Simulation summary

Within r2SCAN, GaAlB3N5 (space group R3m, no. 160) ((0001) biaxial strain, ε = -0.75%) is found to have a static k value of 9. Within PBEsol, BaMgO2 (space group Pnma) is found to have a static k value of 19. Fr3HCl2 (space group P-3m1) was studied in PBEsol, where its static k value equals 8. Within r2SCAN, KZnSH (space group R-3m, no. 166) is found to have a static k value of 8. RbMgSbBr6 (space group P312) was studied in r2SCAN, where its static k value equals 9. Within r²SCAN+D3(BJ)-ATM, K2Ba2BiSb (space group P-4m2) is found to have a static k value of 9. Cs2SiAs2 (space group Ibam, no. 72) was studied in r2SCAN, where its static k value equals 9. CsVOBrCl3 (space group P1, no. 1) (+2% (100) biaxial strain, out-of-plane dimension fixed) was studied in r2SCAN (remark: doubtful), where its static k value equals 6. Within PBEsol, BaSeBr (space group Immm) (-1.5% uniaxial strain along [010]) is found to have a static k value of 7. Within PBEsol, dilithium oxide (Li2O) (space group Pnma, no. 62) ((001) biaxial strain, ε = +2.4%) is found to have a static k value of 19. As measured, unstrained Li2O (Fm-3m) has a static permittivity of 8.1 (single crystal, 298 K). Within r2SCAN, Mg3V2O8 (space group Cmce) (+1% biaxial strain in the (001) plane, other dimensions held) is found to have a static k value of 9. Experiment gives unstrained Mg3V2O8 (Cmce) a static permittivity of 9.59 (polycrystal, microwave measurement at 13.69 GHz). Ag2Al2STeSe2 (space group C2, no. 5) ((001) biaxial strain, ε = +0.5%) was studied in r2SCAN, where its static k value equals 9. CdSnF6 (space group Fm-3m, no. 225) (in the CaSnF6 lattice) was studied in r2SCAN, where its static k value equals 5. Within r2SCAN, orthorhombic magnesium silicon nitride (space group Pna21, no. 33) is found to have a static k value of 8. In experiments on it, the static permittivity is 9.5 (powder). Within r²SCAN+D4, LiHS (space group Ama2) is found to have a static k value of 5. Within PBEsol, Li3ClI2 (space group Imm2, no. 44) ((001) biaxial strain, ε = -1.5%) is found to have a static k value of 5.